DFT results

At the HISS level, ZnHg2Se3 (P-3m1, No. 164) shows a density of states N(E) averaged over approximately EF ± 0.2 eV of 0.315 states/eV per atom.

According to HSE06 hybrid DFT, double perovskite La2MgGeO6 has an a of 5.514 angstrom, a unit-cell parameter c of 13.29 angstrom, a crystal density of 6.702 g/cm³, an avg. NN distance rNN of 2.013 angstrom, a minimum distance from La to its nearest neighbors of 2.420 angstrom and a longest La bond length in the first coordination shell of 2.420 angstrom.

According to HSE06 hybrid DFT, YTaN2O (P4mm) (at 10 GPa) has a theoretical Eg of 1.8 eV. In the lab, YTaN2O (alloy, Pnma) at ambient pressure shows a band gap of 2.1 eV (diffuse reflectance).

According to DFT (PBEsol), AlPd5 (Pmmn, No. 59) has an E_f of -0.4 eV atom⁻¹.

According to r2SCAN meta-GGA, Zn2SiTe4 (I-42m) has an electron effective mass m* of 0.57 mₑ.

According to vdW-DF-cx, Al2ZnW (I-4m2, No. 119) has an atomic volume of 15 A^3/atom.

At the HLE17 level, Zn5PbS5Se (P3m1, No. 156) (on the lattice of HgZn5S5Se) shows an orientationally averaged effective hole mass (harmonic average) of 0.695 mₑ.

At the HSE06 hybrid DFT level, Ru2Ca2N3 (C2/m, No. 12) shows a theoretical Eg of 0.0 eV.

According to DFT (PBEsol), PtSi2 (C2/m, No. 12) has an E_f of -0.4 eV atom⁻¹.

According to DFT (PBEsol), PbCuLa3S7 (P63, No. 173) has a theoretical minimum vertical band gap of 0.767 eV.

According to HSE06 hybrid DFT, Mg2ZnSe2Te (I-4m2) (+3.38% shear strain between [100] and [001]) has a theoretical minimum vertical band gap of 2.562 eV, a strain energy per atom of 2.222 meV per atom and a shear component of the stress tensor of 0.775 GPa.

At the MACE-MPA-0 (machine-learned potential) level, ZrLa2MgO6 (R-3, No. 148) (+0.5% biaxial strain in the (0001) plane) shows an atomic volume of 14 A^3/atom.

According to HSE06 hybrid DFT, In5AlAs3Sb3 (Amm2) (remark: doubtful: it includes the strain energy of another functional's geometry) has an E_f of 0.0 eV atom⁻¹.

According to r2SCAN meta-GGA, YLaBa8S10 (P4, No. 75) has a density of states N(E) averaged over approximately EF ± 0.4 eV of 0.264 states/eV per atom.

According to sX-LDA, Bi2ZnCdLa2O2 (P-4m2, No. 115) has a theoretical minimum vertical band gap of 0.789 eV.

At the r2SCAN meta-GGA level, InTlF6 (R-3, No. 148) (on the lattice of TlGaF6) shows a G_Hill of 18.65 GPa, a polycrystalline Young's modulus (Hill) of 51.32 GPa, an elastic modulus C11 of 93.47 GPa, an elastic modulus C12 of 51.81 GPa and an elastic modulus C13 of 63.13 GPa.

According to PBEsol+SOC, BiCr2Te6 (P-31m, No. 162) (spins ferromagnetic) has a density of states N(E) averaged over approximately EF ± 0.4 eV of 0.522 states/eV per atom, a largest atomic spin magnetic moment of 2.631 μB and a largest orbital moment magnitude on any atom of 0.024 μB.

At the r2SCAN meta-GGA level, WZrN2 (P-6, No. 174) (-3% biaxial strain in the (0001) plane) shows an atomic volume of 11 A^3/atom.

At the HSE06 hybrid DFT level, Al2In2NAs3 (P3m1, No. 156) shows a theoretical Eg of 0.0 eV.

According to r2SCAN+SOC, HgTi2Zr2 (Cmmm, No. 65) (remark: doubtful: it includes the strain energy of another functional's geometry) has an E_f of -0.1 eV atom⁻¹.

At the N12 level, C12H12Cl4AgN2 (P-1, No. 2) (remark: doubtful: a missing or small moment may come from starting with too little spin, or none) shows a theoretical Eg of 0.0 eV.

At the r2SCAN meta-GGA level, HfMn2Ag3 (P4/mmm) shows a net magnetic moment μ of 0.0 μ_B/atom.

According to DFT (PBEsol), AlAgGeO4 (I-4, No. 82) (-2.4% biaxial strain in the (001) plane) has an orientationally averaged effective hole mass (harmonic average) of 2.798 mₑ, a strain energy per atom of 4.414 meV per atom and a half-trace of the in-plane stress tensor (compression negative) of -1.967 GPa.

According to SevenNet-l3i5 (machine-learned potential), Ga7AlP4As4 (R3m) has a minimum optical phonon frequency ω_min at the Γ point (imaginary modes negative) of 31.34 cm-1.

At the r2SCAN meta-GGA level, Ir3ZrY2 (P4/mmm, No. 123) (+1% biaxial strain in the (001) plane) shows an atomic volume of 20 A^3/atom.

At the rVV10 level, C18H14O2Se2 (P-1) shows a minimum optical phonon frequency ω_min at the Γ point (imaginary modes negative) of 43.38 cm-1.

According to DFT (PBEsol), L12 trinickel aluminide (+1.6% uniaxial strain along [111], other dimensions held) has an avg. NN distance rNN of 2.488 angstrom, a minimum distance from Ni to its nearest neighbors of 2.488 angstrom and a longest Ni bond length in the first coordination shell of 2.515 angstrom.

At the HSE06 hybrid DFT level, PtSiS (Pca21) shows an atomic volume of 16 A^3/atom.

At the r2SCAN meta-GGA level, Co4Ba4SiGe3 (I4mm, No. 107) (+1% biaxial strain in the (001) plane) shows a density of states N(E) averaged over approximately EF ± 0.4 eV of 0.717 states/eV per atom, a strain energy per atom of 1.610 meV per atom and a half-trace of the in-plane stress tensor (compression negative) of 0.930 GPa.

At the r2SCAN+rVV10 level, GeIF3 (Cmc21, No. 36) (at 3 GPa) shows a theoretical minimum vertical band gap of 2.857 eV.

According to HSE06 hybrid DFT, TiNb3C2Ge2 (P3m1, No. 156) has an E_f of -0.7 eV atom⁻¹.

According to MVS, MgAlInGeO6 (R3) (on the lattice of MgAlInSnO6) has an orientationally averaged effective hole mass (harmonic average) of 2.096 mₑ.